DFT results

PtPdSi₂ (space group Pmc2₁, No. 26)
functional: PBE
formation energy from the elements: -0.60 eV/atom

InTe, sheet, two layers, parallel, Te over a hollow
functional: PBE+D3(BJ)
calculated smallest direct gap: 1.069 eV

WSe₂, two-dimensional crystal, two monolayers stacked with a 180° twist, selenium over hollow sites
functional: PBE
electron affinity (EA): 3.53 eV

Hg₂PbGeO₆ (space group R-3, No. 148), periodic 1/1 multilayer
functional: r2SCAN
remark: doubtful: it includes the strain energy of another functional's geometry
formation energy from the elements: -0.94 eV/atom

ZrWSn₂S₈ (space group C2/m, No. 12)
functional: WC
density of states within about 0.4 eV of the Fermi energy: 0.377 states/eV per atom

ZrCl, two-dimensional crystal, two monolayers in the same orientation, chlorine above chlorine
functional: LDA
calculated bandgap: 0.00 eV

rutile GeO₂ (space group P4₂/mnm, No. 136)
functional: PET-OMat-S (machine-learned potential)
V/N: 9.8 Å³ per atom
experiment: volume 9.20 Å³/atom (diffraction)

TaNbW2S4Se4 (space group Pm), 2 + 2 superlattice
functional: r²SCAN+D3(BJ)
crystallographic density Dx: 7.490 g/cm3
average nearest-neighbour interatomic distance: 2.460 Å
cell parameter a: 5.745 Å
lattice parameter b: 3.318 Å
unit cell dimension c: 25.29 Å
∠(a, c) of the conventional cell: 92.97 deg

TaWMo₄ (space group Cmmm, No. 65), periodic 1/1 multilayer
functional: PET-MAD-S 1.6 (machine-learned potential)
bulk modulus K: 185 GPa

ZrSnSi₄C₂Ge₄ (space group Pmm2, No. 25), periodic 1/1 multilayer
functional: PBEsol
V/N: 18.7 Å³ per atom

YInCl₂, two-dimensional crystal
functional: LDA (VWN)
density of states within about 0.2 eV of the Fermi energy: 0.964 states/eV per atom

Zn₂PI, two-dimensional crystal
functional: PBE+D3
formation energy from the elements: -0.30 eV/atom

GaAs (space group R-3m, No. 166)
functional: PBE
crystallographic density Dx: 4.978 g/cm3
average nearest-neighbour interatomic distance: 2.491 Å
cell parameter a: 4.071 Å
unit cell dimension c: 20.17 Å
mean bond length at the As site for 4-fold coordination: 2.500 Å
experiment: GaAs (sphalerite, F-43m): density 5318 kg/m³

TaS₂, two-dimensional crystal, 2L, θ = 180°, S atop S
functional: LDA
electron work function: 5.34 eV

Cd₂MgZnS₂Se₂ (space group P3m1, No. 156), periodic 3/3 multilayer
functional: PBEsol
formation energy from the elements: -0.79 eV/atom

Mn₂FeCoPt₂Ni₂ (space group P4mm, No. 99), periodic 2/2 multilayer
functional: PBEsol
calculated bandgap: 0.00 eV